Simulation summary

Within LDA, Nb5Cu4Si4 (I4/m) is found to have a formation energy of -0.55 eV/atom. Sc4GeTe4 (R-3m) was studied in r²SCAN, where its volume equals 27.9 Å³/atom. Within r²SCAN, a neutral oxygen vacancy (VO) in Cu3InO6 (Cmmm) (O-rich) is found to have a formation energy of 0.99 eV. Within r²SCAN, GdBrF2 (R-3m) (remark: the magnetic order is undecided) is found to have a net magnetic moment of 1.75 μB/atom. Within r²SCAN, Y3Au4Ga4 (Immm) is found to have a shear modulus of 37 GPa and a Young's modulus of 98 GPa. Within r2SCAN+rVV10, LaCuSe2 (P2_1/c) is found to have a bulk modulus of 67 GPa. MgGeP2 (I-42d) was studied in r²SCAN, where its volume equals 22.0 Å³/atom. Within HSE06, CuGeAsS (Pmn21) (carriers: holes) is found to have a hole mass in HSE06, in the lightest direction of 0.20 mₑ, a hole mass in HSE06, in the heaviest direction of 4.24 mₑ, an assured density-of-states mass of the holes in HSE06 of 0.66 mₑ, a complexity factor of the holes in HSE06 of 2.0, an assured complexity factor of the holes in HSE06 of 2.0 and a least vertical distance from the holes' band to the next, near its edge, in HSE06 of 0.18 eV. Ni5SiS2 (I4/mmm) was studied in r²SCAN, where its shear modulus equals 37 GPa and its Young's modulus equals 88 GPa. Within r²SCAN, the (1 0 0) facet of antiperovskite Co3AlC is found to have a surface energy of 2.05 J/m2. Within r²SCAN, the (21-30) facet of AuScO2 (P6_3/mmc) is found to have a surface energy of 1.05 J/m2. Ba2YInTe5 (Cmc2_1) was studied in HSE06, where its computed band gap equals 1.47 eV. Experimentally, Ba2YInTe5 (Cmc21) has a band gap of 1.36 eV (powder, diffuse reflectance). BaSrInNbO6 (F-43m) was studied in r2SCAN+rVV10, where its bulk modulus equals 164 GPa. MnPd5S (P4/mmm) was studied in r2SCAN+rVV10, where its net magnetic moment equals 0.00 μB/atom. Na3POS3 (Cmc2_1) was studied in HSE06, where its computed least direct gap equals 4.08 eV. PrMoO4 (C2/c) was studied in r2SCAN+U, where its volume equals 13.5 Å³/atom.